First-principles data

We ran r2SCAN+rVV10 on Hg2ZnSe3 in Imm2, orthorhombic and found that its K0 is 57 GPa.
When ThPd4 in P4/m, tetragonal is calculated with r2SCAN, the mass per unit volume is 12.34 g/cm3, the energy above the convex hull of competing phases is 8 meV per atom, the atomization energy per atom is 5.27 eV per atom and the density of states at the Fermi energy is 0.25 per eV per atom.
We ran Boltzmann equation in r2SCAN+U on inverse spinel NiGa2O4 in Imma, orthorhombic (remark: without scattering by spins) and found that its lattice thermal conductivity anisotropy κ_max/κ_min at room temperature (r2SCAN+U, BTE) is 1.04, its lowest directional κL at room temperature (r2SCAN+U, phonon BTE) is 35.34 W/(m K), its r2SCAN+U BTE lattice thermal conductivity κ_lat at room temperature, averaged over x, y and z is 35.93 W/(m K) and its average κ_lat (r2SCAN+U, 300 K, grain size 20 nm) is 6.66 W/(m K). When NiGa2O4 (alloy, Fd-3m) is measured, the thermal conductivity is 9 W/(m K) (film, 50 nm, 295 K, time-domain thermoreflectance).
We ran r2SCAN+rVV10 on ZrSiTe in P4/nmm and found that its shear modulus μ is 43 GPa and its tensile modulus is 102 GPa.
When monoclinic InTaO4 is calculated with HSE06, the calculated smallest direct band-gap energy Eg,dir is 5.53 eV, the calculated band gap in the presence of spin-orbit coupling is 5.33 eV, the mass per unit volume is 8.25 g/cm3 and the energy above the convex hull of competing phases is -54 meV per atom.
When SrSCl in Immm is calculated with r2SCAN+U, the K0 is 32 GPa.
When Al2GeSe in I-42d, tetragonal is calculated with Boltzmann equation in the hybrid HSE06, the off-diagonal share of the lattice thermal conductivity at room temperature in an HSE06 BTE calculation is 1.13 %, the highest-to-lowest directional ratio of lattice thermal conductivity κl at room temperature obtained by solving the BTE with HSE06 is 1.07, the HSE06 Boltzmann-transport lattice thermal conductivity κl along the poorest-conducting direction at room temperature is 21.21 W/(m K), the average fractional linewidth Γ/ω at room temperature from the HSE06 phonon BTE is 0.80 %, the HSE06-BTE ⟨κl⟩ at room temperature is 22.15 W/(m K) and the average lattice thermal conductivity at room temperature for a grain size of 20 nm (HSE06) is 4.18 W/(m K).
When Sr2NbO4 in I4/mmm is calculated with PBEsol (remark: the magnetic order is undecided), the largest atom-resolved magnetic moment is 0.12 Bohr magnetons, the magnetization is 0.00 T, the magnitude of the spin polarisation of the Fermi-level density of states is 0.00 % and the energy gain of the FM state over the most stable alternative spin configuration is -1 meV per magnetic atom.
When Mg3TeSe2 in Cc, monoclinic is calculated with r2SCAN, the E_form is -1.32 eV per atom.
We ran r2SCAN on Ba2ZnS3 in Pnma, orthorhombic and found that its E_form is -1.96 eV per atom.
We ran HSE06 on CaLaCrMoO6 in Pc and found that its calculated E_gap is 1.49 eV.
When tetragonal NdVO4 (temperature: 300) is calculated with HSE06, the lattice thermal conductivity along the most conductive direction at room temperature from the Boltzmann transport equation with HSE06 is 10.13 W/(m K), the isotropic average of κl at room temperature in the absence of isotopic disorder (HSE06 Boltzmann transport calculation) is 8.64 W/(m K), the 4ph share of the total scattering rate of heat-carrying phonons at room temperature (HSE06 phonon BTE) is 6.0 %, the phonon mean free path at which the normalized cumulative κL reaches 0.5 (BTE with HSE06, T = 300 K) is 43.0 nm, the a-axis lattice thermal conductivity at room temperature (BTE, HSE06) is 7.80 W/(m K) and the HSE06 phonon thermal conductivity in the b direction at room temperature from Boltzmann transport theory is 7.80 W/(m K).